Q: What does r²SCAN+rVV10 give for SnBrI (Pnma) (+1% equibiaxial strain in (001))?
A: The a-axis lattice constant is 8.951 Å, the lattice parameter b is 4.412 Å, the cell length c is 10.52 Å, the ρ is 5.206 g cm⁻³, the mean nearest-neighbour distance is 2.867 Å and the shortest I–neighbor distance in the first coordination shell is 3.072 Å.

Q: What does EAM (force field) give for intermetallic Ti3Al (P63/mmc) (+1.2% equibiaxial strain in (10-10))?
A: The V/N is 17 Å³ per atom.
Experimentally, unstrained Ti3Al (P63/mmc) has a volume of 16.72 Å³/atom (300 K, diffraction).

Q: What does HSE06 give for intermetallic Mo3Re5 (P4/mmm)?
A: The calculated E_gap is 0.0 eV.

Task: estimate the HSE06 result for intermetallic Hf2Sn (I4/mmm) (+1.5% equibiaxial strain in (001)).
Answer: V/N 22 Å³ per atom

Q: What does PBEsol give for ordered In0.5Ga0.5P (R3m) (R3m configuration, 25% heteroatomic pairs)?
A: The V/N is 23 Å³ per atom.

Q: What does PBEsol give for scheelite-type ZrSiO4 (under an applied pressure of 16 GPa)?
A: The calculated E_gap is 4.5 eV.
In experiments on ZrSiO4 (amorphous) at ambient pressure, the band gap is 6.0 eV.

Task: estimate the PET-OMat-S (machine-learned potential) result for the magnesium gallium nitride Mg3GaN3 (P63/mmc).
Answer: modulus of rigidity (Hill average) 42.50 GPa, isotropic Young's modulus in the Voigt–Reuss–Hill (VRH) scheme 110.3 GPa, c11 138.3 GPa, c12 69.10 GPa, c13 47.14 GPa and c33 220.7 GPa

Task: estimate the HSE06 result for Au2CO3 (P21/m).
Answer: calculated E_gap 1.6 eV

Task: estimate the r²SCAN+D4 result for C2HCl5 (Pnma).
Answer: V/N 21 Å³ per atom

Q: What does LDA+SOC give for intermetallic MnCoAl2 (P4/mmm)?
A: The electronic density of states near the Fermi level (within about 0.2 eV) is 0.703 states/eV per atom, the maximum local spin moment is 1.434 Bohr magnetons and the maximum absolute m_orb over all atomic sites is 0.019 Bohr magnetons.

Q: What does PET-OMAD-S (machine-learned potential) give for the calcium silver selenide CaAg2Se2 (P-3m1)?
A: The c44 is 21.46 GPa, the Poisson's ratio (Hill) is 0.336, the longitudinal sound speed in the polycrystalline material is 3.697 km/s, the aggregate shear-wave velocity VS is 1.839 km/s and the Debye temperature from elastic constants is 218.7 K.

Q: What does HSE06 give for intermetallic TaNiPd (Pmmn) (remark: doubtful: it includes the strain energy of another functional's geometry)?
A: The formation energy per atom is -0.4 eV per atom.

Q: What does HSE06 give for Ba3Fe3Si2TaO14 (P321) (spins 120° order)?
A: The calculated E_gap is 4.2 eV.

Task: estimate the r2SCAN result for ordered Fe2Si1.5Ge1.5 (C222) (under uniaxial strain of +0.75% in the [001] direction).
Answer: strain energy per atom 0.507 meV atom⁻¹ and σ (uniaxial, tension positive) 1.800 GPa

Task: estimate the PBEsol result for ordered Sc0.5Al0.5N (C2/m).
Answer: ρ 4.212 g cm⁻³, mean nearest-neighbour distance 2.094 Å, a-axis lattice constant 10.04 Å, lattice parameter b 3.024 Å, cell length c 5.266 Å and β (conventional cell) 99.47 °

Task: estimate the PBEsol result for intermetallic Co4CuAl3 (R-3m).
Answer: V/N 11 Å³ per atom